Crystal	Symmetry	System	Method	Remark	Result	experiment
ScHfNO2	I212121	+2% biaxial strain in the (001) plane	HSE06 hybrid DFT	-	average electron effective mass 0.64 m_0	-
RbMgCrCl6	P312	on the lattice of RbMgCrBr6	r2SCAN meta-GGA	doubtful	reciprocal of the direction-averaged inverse hole effective mass 5.986 m_0	-
C10H5ClSe3	P-1	-	rVV10	-	reciprocal of the direction-averaged inverse hole effective mass 1.613 m_0	-
Mg5CuNi2O8	P4/mmm	-	OFR2	doubtful: it includes the strain energy of another functional's geometry	ΔEf -2.0 eV per atom	-
MgHgSe2	Pmmn	-	r2SCAN+rVV10	-	spectral reflectance at 589 nm 38.50 %; refractive index n (λ = 193 nm) 1.927; optical constant k at λ = 193 nm 1.610	-
Ni3Pt2Mn	Pmmm	under an applied pressure of 8 GPa	PBEsol+DMFT	-	largest screened d-shell local moment in the paramagnetic phase 3.293 Bohr magnetons; maximum equal-time d-shell moment 3.515 Bohr magnetons	-
MoW3S6Se2	P3m1	-	GFN1-xTB (tight binding)	-	Voigt–Reuss–Hill shear modulus 34.49 GPa; Hill-averaged Young's modulus 86.70 GPa; second-order elastic constant C11 186.9 GPa; second-order elastic constant C12 34.93 GPa; second-order elastic constant C13 13.17 GPa	-
chalcopyrite CdSiAs2	I-42d	-	DFT (PBEsol)	-	average electron effective mass 0.05 m_0	-
ZnRh4Sc2Ge	R-3m	-	r2SCAN meta-GGA	-	second-order elastic constant C33 300.7 GPa; second-order elastic constant C44 80.33 GPa; Poisson's ratio νH in the Hill approximation 0.299; polycrystalline P-wave velocity 5.688 km/s; transverse sound velocity vt of the polycrystalline aggregate 3.048 km/s; θD from elastic constants 413.4 K	-
Pd3PtNb2	Pmm2	-	DFT (PBEsol)	-	V/N 15 Å^3/atom	-
Nb2Ge	I4/mcm	-	HSE06 hybrid DFT	-	V/N 17 Å^3/atom	-
Sn2Cr	P6222	biaxial ε∥ = -1.5%, (0001) plane	r2SCAN meta-GGA	doubtful	strain energy 4.052 meV/atom; ⟨σ∥⟩ (tension positive) -1.982 GPa	-
nine-layer rhombohedral RuBaO3	-	biaxial ε∥ = -2%, (0001) plane	r2SCAN meta-GGA	-	V/N 13 Å^3/atom	unstrained RuBaO3 (R-3m): volume = 13.78 Å³/atom (diffraction)
CrNb6	C2/m	-	r2SCAN meta-GGA	-	density of states within about 0.2 eV of the Fermi energy 1.203 states/eV per atom	-
Al6Ni5	Immm	-	PBEsol+SOC	doubtful: the average over energy may be far from the value at the Fermi level itself, and can even change the other way	density of states within about 0.4 eV of the Fermi energy 0.404 states/eV per atom	-
ZnAu2O4	Fd-3m	-	DFT (PBEsol)	-	V/N 13 Å^3/atom	-
Al3LaMg4	P4/mmm	-	PET-OMat-S (machine-learned potential)	-	second-order elastic constant C44 35.80 GPa; Poisson's ratio νH in the Hill approximation 0.234; polycrystalline P-wave velocity 5.658 km/s; transverse sound velocity vt of the polycrystalline aggregate 3.333 km/s; θD from elastic constants 381.0 K	-
Au3TeO3F3	R3	-	HSE06 hybrid DFT	without LO-TO splitting	highest Γ-point phonon frequency 678 1/cm	-
C12H16CdN2S8	C2/m	+0.8% biaxial strain in the (010) plane	DSH	-	calculated electronic band gap 3.7 eV	-
A15 AuTa3	-	biaxial ε∥ = -2%, (111) plane	OFR2	-	calculated electronic band gap 0.0 eV	unstrained AuTa3 (A15, Pm-3n): band gap = 0 eV (a metal, no gap)
LaFCl2	R3m	-	rev-vdW-DF2	-	V/N 24 Å^3/atom	-
Pd2AgSb	P4/mmm	-	DFT-LDA	-	density of states within about 0.2 eV of the Fermi energy 0.465 states/eV per atom; average electron speed at the Fermi level 6.345 10⁵ m/s	-
LaScAl2O6	Imm2	-1.6% biaxial strain in the (001) plane	vdW-DF	-	calculated direct gap Eg,dir 3.622 eV	-
orthorhombic ZnGeN2	Pna21	+2% uniaxial strain along [001], other dimensions held	mBJ	-	reciprocal of the direction-averaged inverse hole effective mass 0.723 m_0	-